We ran r2SCAN on a Fe dopant on a Pd site (next to 4 Mn and 8 Pt) in MnPd3Pt4 in C2/m (1 of 12 replaced) and found that its near-Fermi-level density of states (DOS, window half-width ≈ 0.4 eV) is 0.973 states/eV per atom, its spin polarization near the Fermi level is 6.39 %, its total spin moment m_s of the cell is 26.1 μ_B and its maximum site-projected spin moment is 4.115 μ_B. When the (1 0 0) ordered Cd0.4Hg0.6Te surface in Imm2 (4.6 Å thick) is calculated with HSE06, the average nearest-neighbor distance is 2.756 angstrom, the slab thickness between the outermost nuclei is 2.828 angstrom and the minimum nearest-neighbour distance is 2.750 angstrom. We ran HSE06 on a neutral Ta monovacancy (site 2 of 2) in C5Ta3Ti2 in R-3m (40-atom simulation cell, with respect to the elemental phases) (remark: doubtful: it includes the strain energy of another functional's geometry) and found that its E_f is 4.58 eV. We ran r2SCAN on a neutral Pd antisite on the vanadium site in MgPd9V2 in P4/mmm (48-atom simulation cell, with respect to the elemental phases) (remark: doubtful) and found that its E_f is 0.89 eV. We ran HISS on C3Ge5Si5Sn3 in Pm and found that its near-Fermi-level density of states (DOS, window half-width ≈ 0.4 eV) is 0.036 states/eV per atom. We ran r2SCAN on a Zn dopant on a Cd site (site 1 of 2) in Ba2Cd2Sb3 in C2/m (1 of 8 replaced) and found that its cell length a is 18.23 angstrom, its b lattice parameter is 4.851 angstrom, its unit-cell parameter c is 13.49 angstrom, its mean distance between the dopant and its 4 nearest neighbours is 2.835 angstrom and its change in average atomic volume is -0.892 %. We ran LDA on the (1 0 1) Al4Ge2RhY2 surface in I4/mmm (8.1 Å thick) and found that its electron work function is 4.13 eV. Measurements on RhSb2 (P21/c) find a volume of 21.58 Å³/atom (diffraction). When RhSb2 in P2_1/c is calculated with PBEsol, the cell volume per atom is 21.7 Å³/atom. When the (1 1 0) orthorhombic PdSi surface (7.3 Å thick) is calculated with r²SCAN+SOC, the electron work function is 4.67 eV. When Au2Nb3V in Amm2 is calculated with LDA, the near-Fermi-level density of states (DOS, window half-width ≈ 0.4 eV) is 0.750 states/eV per atom. When B8Cr7Mo8Ni in Cm is calculated with PBEsol, the cell volume per atom is 10.5 Å³/atom. When a neutral P-on-Sb antisite (next to 3 Al and 1 Ga) in GaAl2PSb2 in P3m1 (54-atom cell) is calculated with HSE06, the computed largest spacing between adjacent energy levels near the Fermi level is 0.408 eV and the computed HOMO-LUMO gap is 0.408 eV.